tetragonal AlZn₂LiSe₄ [I4̄2m, #121] was studied in r2SCAN meta-GGA, where its optical dielectric constant calculated with r2SCAN equals 5.47. monoclinic SnAg₂Se₃ [Cc, #9] was studied in r2SCAN meta-GGA, where its optical dielectric constant calculated with r2SCAN equals 8.94. Within r2SCAN meta-GGA, Cd2ZnS3 [Imm2] is found to have an optical dielectric constant calculated with r2SCAN of 5.51. Within r2SCAN meta-GGA, monoclinic AgC₃O₃N₂H₃S [P2₁/c, #14] is found to have an optical dielectric constant calculated with r2SCAN of 3.05. Within r2SCAN meta-GGA, rhombohedral perovskite lanthanum gallate is found to have an optical dielectric constant calculated with r2SCAN of 4.65. Within r2SCAN meta-GGA, Li2SiOS2 [Cmc21] is found to have an optical dielectric constant calculated with r2SCAN of 3.40. Within r2SCAN meta-GGA, hexagonal Zn₃LuN₃ [P6₃/mmc, #194] is found to have an optical dielectric constant calculated with r2SCAN of 7.60. monoclinic ZrPbO₄ [P2/c, #13] was studied in r2SCAN meta-GGA, where its optical dielectric constant calculated with r2SCAN equals 5.41. Within r2SCAN meta-GGA, monoclinic HgAg₂SiSeS₃ [Cm, #8] is found to have an optical dielectric constant calculated with r2SCAN of 7.25. Within r2SCAN meta-GGA, orthorhombic MgSiO₃ (magnesium metasilicate) [Pbca, #61] is found to have an optical dielectric constant calculated with r2SCAN of 2.73. Experimentally, it has an electronic permittivity of 2.69 (along b, 60 K, polarised infrared reflectance). Within r2SCAN meta-GGA, ilmenite zinc metastannate is found to have an optical dielectric constant calculated with r2SCAN of 4.25. Within r2SCAN meta-GGA, tetragonal ZnCd₂HgMg₂₈O₃₂ [I4/mmm, #139] is found to have an optical dielectric constant calculated with r2SCAN of 3.31. Within r2SCAN meta-GGA, tetragonal SnCdAg₂Te₄ [I4̄2m, #121] is found to have an optical dielectric constant calculated with r2SCAN of 12.32. Within r2SCAN meta-GGA, LiAgTiF6 [P321] is found to have an optical dielectric constant calculated with r2SCAN of 2.66. Within r2SCAN meta-GGA, monoclinic MgSbO₂Cl [P2₁/m, #11] is found to have an optical dielectric constant calculated with r2SCAN of 4.07. O3-RhNaO₂ was studied in r2SCAN meta-GGA, where its optical dielectric constant calculated with r2SCAN equals 5.84. Within r2SCAN meta-GGA, rhombohedral antimony(III) selenide is found to have an optical dielectric constant calculated with r2SCAN of 22.94. In experiments on Sb2Se3 (Pnma), the electronic permittivity is 13.7 (along a, 300 K, infrared reflectance). Within r2SCAN meta-GGA, trigonal HfZnN₂ [P3m1, #156] is found to have an optical dielectric constant calculated with r2SCAN of 7.46. Within r2SCAN meta-GGA, orthorhombic Sn₂CaO₃ [Pnma, #62] is found to have an optical dielectric constant calculated with r2SCAN of 6.12. tetragonal Li₂KPS₄ [I4̄2m, #121] was studied in r2SCAN meta-GGA, where its optical dielectric constant calculated with r2SCAN equals 3.90. Rb3GeTe3 [C2/c] was studied in r2SCAN meta-GGA, where its optical dielectric constant calculated with r2SCAN equals 5.02. Within r2SCAN meta-GGA, tetragonal Al₂Zn₅S₈ [I4̄m2, #119] is found to have an optical dielectric constant calculated with r2SCAN of 5.12. monoclinic ZrCu₂Se₃ [C2/m, #12] was studied in r2SCAN meta-GGA, where its optical dielectric constant calculated with r2SCAN equals 10.44. Within r2SCAN meta-GGA, monoclinic Al₇Ga₂Ag₂BS₁₆ [C2, #5] is found to have an optical dielectric constant calculated with r2SCAN of 5.03.